Cd2SnO4 (Pbam, #55), (0 1 0) slab, d_slab = 9.9 Å by r2SCAN+rVV10 -> E_vac − E_VBM 6.08 eV
BaIr2B2 (I4/mmm, #139) by DFT-r2SCAN -> lattice parameter along the a axis 3.944 angstrom, unit-cell edge length c 11.45 angstrom, volumetric mass density 10.13 g cm⁻³, mean nearest-neighbour distance 2.391 angstrom, shortest interatomic distance 2.119 angstrom; vs lab value: a = 3.935 Å
BaBi2O4 (R-3m, #166), two-dimensional (2D) nanosheet, thickness of 2 layers by HISS -> calculated E_g 3.56 eV
NiSe2 (I41/amd), Fe substituting for Ni, 1 in 8 by DFT-r2SCAN -> electronic DOS in a window of about ±0.4 eV centered on the Fermi energy 0.448 states/eV per atom, spin polarisation of the electronic states near the Fermi level -7.45 %, net μ_spin per cell 1.875 μB, largest local spin magnetic moment μ_spin 2.267 μB